With r2SCAN+SOC, we obtain for Rb2HgSiSe4 in I-42m, #121 a volume of 30 Å³/atom. With DFT (r2SCAN), we obtain for Li6PO5I in F-43m, #216 a volume of 11 Å³/atom. With mBEEF, we obtain for MgSbS2Cl in C2/m, #12 a volume of 24 Å³/atom. With PET-OMAD-S (machine-learned potential), we obtain for Ni2B (dinickel boride) in I4/mcm, #140 (+2.4% uniaxial strain along [001]) an energy relative to the unstrained cell of 3.919 meV/atom and a uniaxial stress, positive in tension of 6.092 GPa. Calculations on Li3Au4Zn in P4/mmm with DFT (LDA) (remark: doubtful: it includes the strain energy of another functional's geometry) yield a formation energy of -0.5 eV/atom. Experimentally, unstrained Li2O (antifluorite, Fm-3m) has a highest zone-centre phonon of 520 cm⁻¹ (powder, Raman spectroscopy). Calculations on antifluorite lithium oxide (+4.5% uniaxial strain along [001]) with PET-OMAD-S (machine-learned potential) (remark: without LO-TO splitting) yield a highest zone-center phonon of 538 cm-1. With DFT (PBEsol), we obtain for TiPdNi2Ge2 in P4mm, #99 a bulk modulus of 169 GPa. With DFT (LDA), we obtain for AgInGa4Te4Se4 in P-42m (remark: doubtful: the gap is so narrow that the bands may be inverted) a hole mass (harmonic mean over directions) of 0.118 m_e. With DFT (r2SCAN), we obtain for CrMo2Os6Si3 in Immm a lowest optical phonon at the zone centre (negative if imaginary) of -88.44 cm⁻¹. With HISS+SOC, we obtain for BaSc3Al8 in P3m1, #156 a computed band gap of 0.0 eV. Calculations on ScPdAg in Cmcm, #63 with DFT (r2SCAN) yield a volume of 18 Å³/atom. With rigid-ion Morse (force field), we obtain for Sr3Sc2O6 in I4/mmm, #139 (remark: without LO-TO splitting) a highest zone-center phonon of 750 cm-1. With r2SCAN+D3(BJ), we obtain for ordered YClI1.5Br0.5 in P1, #1 (remark: doubtful) an electron effective mass of 1.39 m_e. Calculations on ZrTiPd in P4/nmm (-0.8% biaxial strain in the (001) plane) with MACE-MPA-0 (machine-learned potential) (remark: without LO-TO splitting) yield a highest zone-center phonon of 277 cm-1. Calculations on Zn2AlBiO6 in R3 with DFT (r2SCAN) yield a formation energy of -1.8 eV/atom. Calculations on CsGeO6I in P312, #149 with hybrid DFT (HSE06) yield a computed smallest direct gap of 4.848 eV. With DFT (PBEsol), we obtain for Mo2CuRh in I4/mmm a volume of 14 Å³/atom. Calculations on NaCd2ScSe3S in Cm, #8 with DFT (r2SCAN) yield a static dielectric constant of 9. Calculations on IrPt2Ni in Pmmm with DFT (r2SCAN) (remark: doubtful) yield a formation energy of 0.0 eV/atom. With hybrid DFT (HSE06), we obtain for KAgPbF6 in P312 an electron effective mass of 0.88 m_e. With GFN1-xTB (tight binding), we obtain for Be3HgTe4 in P-43m, #215 (-3% biaxial strain in the (110) plane) a volume of 23 Å³/atom. With HISS, we obtain for CaLa2Li3 in P4/mmm a volume of 32 Å³/atom. With rVV10, we obtain for β-oxalic acid (at 1 GPa) (remark: without LO-TO splitting) a highest zone-center phonon of 2783 cm-1. With LDA+SOC, we obtain for NbMn4In in F-43m, #216 a density of states within about 0.2 eV of the Fermi level of 1.737 states/eV per atom, a largest spin moment on one atom of 1.827 μB and a largest orbital moment on one atom, in size of 0.024 μB.